Within r²SCAN+rVV10, LiNiOS [P3m1] is found to have a cell volume per atom of 11 Å³/atom.
Within DFT (LDA), Hg at the Cd position (HgCd) in tetragonal CdGa₂GeN₄ [I-4, no. 82] ((001)-oriented, in-plane biaxial strain of +1.5%, 1 of 4 sites doped) is found to have a calculated widest band gap in the vicinity of the Fermi level of 0.793 eV and a calculated E_LUMO − E_HOMO of 0.793 eV.
Within DFT (LDA), trigonal InGa₃Te₄ [P3m1, no. 156] is found to have a density of states within about 0.4 eV of the Fermi energy of 0.043 states/eV per atom.
The (001) surface of InCl [Cmcm] (11.2 Å film) was studied in rSCAN, where its EA equals 3.3 eV.
Within DFT (PBEsol), a neutral missing Nb atom (VNb) in rhombohedral Li₂TaNbO₆ [R3, no. 146] (40-atom simulation cell) is found to have an average outward displacement of the defect's nearest neighbors of 0.283 Å and a maximum displacement of a host atom from its unrelaxed position of 0.684 Å.
Within PET-MAD-S 1.6 (machine-learned potential), monoclinic Ge₂Sb₂SeSTe₃ [Cm, no. 8] is found to have a cell volume per atom of 30 Å³/atom.
Within PBE0@PBE, a sheet of 1T-HfS2 [P-3m1] (1 layer) is found to have an EA of 4.4 eV.
rhombohedral Al₄AsSb₃(11-20) surface [R3m, no. 160] (6.4 Å slab) was studied in DFT (r2SCAN), where its EA equals 4.9 eV.
Within PBE+D3(BJ), a sheet of ScAsSe2Te [R3m] (3 layers) (remark: doubtful) is found to have an E_vac − E_VBM of 6.2 eV.
A neutral missing Si atom (VSi) (site 1 of 9) in trigonal Si₃C [P3m1, no. 156] (C-rich case, periodic cell with 36 atoms) was studied in PET-MAD-S 1.6 (machine-learned potential), where its formation energy equals 0.0 eV.
Within WC, monoclinic SnGe₂Si₉ [Cm, no. 8] is found to have an electron effective mass of 0.26 m_0.
Within DFT (PBEsol), orthorhombic In₂GaAsSb₂(010) surface [Imm2, no. 44] (8.6 Å slab) (remark: doubtful) is found to have a density of states within about 0.2 eV of the Fermi energy of 0.457 states/eV per atom.
Measurements on LiAg2In (Fm-3m) find a volume of 17.72 Å³/atom (diffraction). Heusler LiAg₂In [Fm-3m, no. 225] was studied in PET-OMat-S (machine-learned potential), where its cell volume per atom equals 18 Å³/atom.
rhombohedral Al₂PSb(11-20) surface [R3m, no. 160] (4.1 Å slab) was studied in DFT (PBEsol), where its surface energy σ equals 0.6 J m⁻².
Within DFT (PBE), monoclinic Sn₂SiGe₃(010) surface [Cm, no. 8] (hydrogen-terminated film, 8.4 Å thick) is found to have an E_vac − E_VBM of 4.3 eV.
Within PBE+D3, rhombohedral CdSnPSb(11-20) surface [R3m, no. 160] (6.6 Å slab) is found to have an E_vac − E_VBM of 5.0 eV.